DFT results

According to r²SCAN, NbN [P-62m] has a DOS near EF (about ±0.4 eV) of 0.141 states/eV per atom.
According to HSE12, NbMoN2 [P-31m] has a calculated band gap of 0.00 eV.
According to r2SCAN+D3(BJ), the Nb_{Ge} defect (6-fold site) in orthorhombic CaGe2O5 (1 in every 8 substituted) has a substitution energy of -1.94 eV.
According to BLYP, D019 WIr3 (remark: doubtful) has a DOS near EF (about ±0.2 eV) of 0.542 states/eV per atom.
At the PET-OMAD-S (machine-learned potential) level, Pd4PtAg3 [No. 6] shows a formation energy from the elements of -0.02 eV per atom.
At the r²SCAN level, the neutral C_{Si} defect (site 2 of 2) in MoSi7C8 [No. 119] (supercell of 32 atoms) shows a DOS near EF (about ±0.4 eV) of 0.083 states/eV per atom, a spin polarization P close to the Fermi level of 42.90 %, a total spin moment ms of the cell of 3.978 Bohr magnetons and a maximum spin magnetic moment on a single atom of 1.115 Bohr magnetons.
According to GGA-PBEsol, the neutral Vac_{Hf} defect in HfTi4C2N3 [No. 160] (supercell of 40 atoms) has a DOS near EF (about ±0.4 eV) of 0.277 states/eV per atom.
According to r²SCAN, CaAu2Si2 [No. 139] has an average volume per atom of 18.8 Å³/atom. In the lab, it shows a volume of 18.70 Å³/atom (diffraction).
At the GGA-PBEsol level, Ag3Al2GaS6 [No. 157] shows a longitudinal sound speed in the polycrystalline material of 5.165 km/s, a polycrystalline transverse sound velocity of 2.603 km/s and a Debye temperature from elastic wave velocities of 330.9 K.
According to mBEEF, Mg4La6BC [C2/m] (remark: doubtful: it includes the strain energy of another functional's geometry) has a formation energy from the elements of -0.07 eV per atom.
At the PET-OMat-S (machine-learned potential) level, As substituting for P in NaHgPO4 [Cmcm] (1 in 4) shows a substitution energy of 3.88 eV.
At the r2SCAN+rVV10 level, Ba2CrO3F [P4/nmm] shows a magnetization M of 0.43 Bohr magnetons per atom.
At the HSE12+SOC level, the (010) surface of Li2NbO3 [C2/m] (13.2 Å film) shows a calculated direct gap Eg,dir of 2.538 eV.
According to GGA-PBEsol, the neutral As_{P} defect in In4PAs2Sb [No. 111] (supercell of 32 atoms) has a calculated ε(lowest unoccupied) − ε(highest occupied) of 0.040 eV.
At the GGA-PBEsol level, S substituting for Te in In4BiTe2 [I41/amd] (1 in 8) shows a substitution energy of -0.23 eV.
According to r²SCAN, Hf substituting for V in VPt3 [Pm-3m] (1 in 8) has a substitution energy of -2.22 eV.
At the PBEsol+D3(BJ) level, the (11-20) surface of In4P3As [P3m1] (6.3 Å film) (remark: doubtful: it includes the strain energy of another functional's geometry) shows a surface energy per unit area of 0.89 J m⁻².
At the HSE level, the (110) surface plane of Z phase (NbCrN) (d_slab = 6.4 Å) shows a calculated band gap of 0.00 eV.
At the r²SCAN level, Y3Zn2Si4 [No. 12] shows a cell parameter a of 10.70 Å, a b lattice parameter of 4.070 Å, a lattice constant c of 8.050 Å, a calculated density of 4.912 g/cm^3, a mean distance to the closest neighbouring atom of 2.568 Å and a lattice parameter β (conventional cell) of 100.4 degrees.
According to HSE, CsTlK2S2 [Pmn21] (remark: doubtful: it includes the strain energy of another functional's geometry) has an energy relative to the composition-weighted average of CsKS and TlKS in their Pnma forms of 7.452 meV per atom.
At the rMS-RPBEl level, the neutral Al_{Pt} defect (site 2 of 3) in Y2Pt4Al3Ge [No. 115] (supercell of 30 atoms) shows a DOS near EF (about ±0.4 eV) of 0.434 states/eV per atom.
At the PET-OMat-S (machine-learned potential) level, the neutral Vac_{Cu} defect (next to 1 Cu and 4 S) in Ba2LaCu5S6 [No. 12] (relative to the pure elements, supercell of 42 atoms) (remark: doubtful: a label or description may not fit the structure that was computed) shows a formation energy E_f of -0.08 eV.
At the HSE level, the Ge_{As} defect in CdSnPAs [No. 24] (1 in every 10 substituted) shows a calculated widest gap in the density of states around EF of 0.571 eV and a calculated ε(lowest unoccupied) − ε(highest occupied) of 0.000 eV.
At the r2SCAN+SOC level, the (001) surface of rock-salt ScAs [Fm-3m] (16.2 Å film) (remark: doubtful: it includes the strain energy of another functional's geometry) shows a surface energy per unit area of 0.74 J m⁻².